Crystal; Space group; Case; Functional; Remark; Result; experiment
AgNiP; P4/nmm; using the MgNiP cell parameters; OFR2; -; density of states within about 0.2 eV of the Fermi energy 0.702 states/eV per atom; -
LuScTi₄Co₆; I4/mmm; at a pressure of 5 GPa; r2SCAN; -; "density of states within about 0.4 eV of the Fermi energy 0.442 states/eV per atom; spin polarization ratio near the Fermi energy 63.00 %; largest single-site spin moment (m_max) 1.264 Bohr magnetons"; -
LiTl₂AlF₆; Fm3̄m; -; r2SCAN; -; ΔEf -2.97 eV atom⁻¹; -
Pd2B; Pnnm; -3.6% biaxial strain in the (100) plane; optB88-vdW; -; V/N 12.7 Å³/atom; unstrained Pd2B (Pnnm): volume 12.47 Å³/atom (diffraction)
PdIn₂; I4/mcm; -; HSE06; -; B0 83 GPa; -
TaNiSi; C2/m; -; r²SCAN+rVV10; -; density of states within about 0.2 eV of the Fermi energy 0.435 states/eV per atom; -
LaCu₄In; Cmmm; -; HSE06; -; computed band gap 0.00 eV; -
ZrInSn2; P4/mmm; -; LAK; -; "density of states within about 0.2 eV of the Fermi energy 0.696 states/eV per atom; Fermi velocity averaged over the Fermi surface 5.975 10⁵ m/s"; -
Ca₃AsBrCl₂; P4/mmm; -; r2SCAN; -; harmonic mean of the directional hole effective masses 0.435 mₑ; -
iodine(III) fluoride; Cmc2₁; -; r²SCAN+D3(BJ); doubtful; V/N 17.3 Å³/atom; -
Rb₃AgF₄; Immm; -; LDA; -; V/N 18.7 Å³/atom; -
Al₅P₃BiSb; R3m; [11̄00]–[0001] shear strain: +5.4%; HSE06; -; "elastic strain energy 7.051 meV/atom; shear component of the stress tensor 1.694 GPa"; -
Sr5Al; R32; on the lattice of Sr5Mg; r2SCAN; -; "Drude plasma energy ħω_p averaged over directions 2.023 eV; ab-plane unscreened plasma frequency 1.884 eV; c-axis Drude plasma frequency 2.276 eV; direction-averaged resistivity scaling figure of merit (ρ0λ) 28.90 10⁻¹⁶ Ω m²; ρλ perpendicular to the c-axis 34.39 10⁻¹⁶ Ω m²; (ρλ)_c 21.91 10⁻¹⁶ Ω m²"; -
SrBe₂PAs; I4mm; -; r2SCAN; without LO-TO splitting; top zone-centre optical mode 557 cm-1; -
Zn₅S₂SeTe₂; R3m; ε_[11̄00] = +1%, uniaxial; r2SCAN; -; "elastic strain energy 0.577 meV/atom; tension-positive uniaxial stress 0.780 GPa"; -
half-Heusler NaMgP; -; -; rSCAN; -; V/N 21.1 Å³/atom; -
MgTi₂C; R3m; -; PBEsol; -; "minimum optical phonon frequency ω_min at the Γ point (imaginary modes negative) 114.3 cm-1; phonon-limited basal-plane resistivity at 300 K 19.11 μΩ-cm; phonon-limited resistivity along the c axis at 300 K 45.54 μΩ-cm; electron-phonon interaction constant lambda 0.247; conduction-electron mean free path at 300 K 7.196 nm"; -
K₂TlVSe₄; I4̄2m; +2% [001] uniaxial strain, lateral dimensions fixed; DD-PBE0; -; computed lowest direct bandgap 2.461 eV; -
TaNb₂V₂Mo; Cmmm; -; PBEsol; -; minimum optical phonon frequency ω_min at the Γ point (imaginary modes negative) 48.83 cm-1; -
K3BrCl2F6; C2/m; -; HSE06; doubtful; harmonic mean of the directional hole effective masses 5.013 mₑ; -
Zr₂TiMnAl₃; P6mm; -; LDA+SOC; -; "density of states within about 0.4 eV of the Fermi energy 0.854 states/eV per atom; largest single-site spin moment (m_max) 2.047 Bohr magnetons; magnitude of the largest atomic orbital magnetic moment 0.008 Bohr magnetons"; -
Ti₄ZnInO₂; P6̄m2; -; PET-OMAD-S (machine-learned potential); -; minimum optical phonon frequency ω_min at the Γ point (imaginary modes negative) 77.66 cm-1; -
Mg₂Pd₂Al; Immm; -; r²SCAN+SOC; -; ΔEf -0.65 eV atom⁻¹; -
ScMoC₂; P6₃/mmc; -; WC; -; density of states within about 0.2 eV of the Fermi energy 0.640 states/eV per atom; -